Task: estimate the LDA result for HfTi4CN4 (Imm2, no. 44) (fixed HfZr4CN4 cell).
Answer: density of states within about 0.2 eV of the Fermi level 0.444 states/eV per atom

Task: estimate the MACE-MPA-0 (machine-learned potential) result for BaAu2ZrSe4 (Imm2, no. 44).
Answer: formation energy -0.8 eV per atom

Q: What does PBE give for ordered Hf0.25Zr0.25Ti0.5O2 (Pmmm, no. 47) (-1% biaxial strain parallel to (001))?
A: The lattice constant a is 3.093 Å, the lattice constant b is 6.666 Å, the lattice constant c is 6.795 Å, the density is 5.850 g/cm³, the mean distance to the nearest neighbour is 2.006 Å and the shortest distance from O to its first shell of neighbours is 1.960 Å.

As measured, Ga0.5In0.5P (phase not stated) has a band gap of 1.83 eV (p-type).
Task: estimate the PBE result for ordered Ga0.5In0.5P (C2/m, no. 12).
Answer: calculated band gap 0.0 eV

Task: estimate the r2SCAN+rVV10 result for AlB3N4 (C2/m, no. 12) (+1% biaxial strain parallel to (001)).
Answer: hole mass (harmonic mean over directions) 1.288 m_e, energy relative to the unstrained cell 3.647 meV/atom and mean in-plane stress, positive in tension 6.466 GPa

Task: estimate the PBEsol result for SnGe2O6 (C2/c, no. 15) (+1% biaxial strain in (001), no Poisson relaxation) (remark: without LO-TO splitting).
Answer: highest zone-center phonon frequency 937 cm⁻¹

Task: estimate the PBEsol result for HfSiO4 (P-4m2, no. 115).
Answer: mean electron effective mass 0.34 electron masses

Measurements on Rb2PdC2 (P-3m1) find a = 5.357, c = 5.289 Å (298 K, neutron powder diffraction).
Q: What does PBEsol give for Rb2PdC2 (P-3m1, no. 164)?
A: The lattice constant a is 5.325 Å, the lattice constant c is 5.242 Å, the density is 3.888 g/cm³ and the mean distance to the nearest neighbour is 2.153 Å.

Task: estimate the PBE result for SnSiGe2 (P3m1) (P3m1 order with 17% unlike pairs).
Answer: formation energy 0.1 eV per atom

Task: estimate the PBEsol result for Co11Pd3 (P3m1, no. 156) (-1.2% biaxial strain parallel to (0001)).
Answer: net magnetic moment 1.4 μB per atom

Task: estimate the rev-vdW-DF2 result for Cu2OBr2 (Pmmm, no. 47).
Answer: density 4.651 g/cm³, mean distance to the nearest neighbour 2.155 Å, lattice constant a 3.103 Å, lattice constant b 3.795 Å, lattice constant c 9.182 Å and mean distance from the O site to its 4 nearest neighbours 1.976 Å

Task: estimate the rev-vdW-DF2 result for GaB3N2P2 (P3m1, no. 156).
Answer: density 2.824 g/cm³, mean distance to the nearest neighbour 1.780 Å, lattice constant a 3.083 Å, lattice constant c 13.72 Å and mean distance from the Ga site to its 3 nearest neighbours 1.780 Å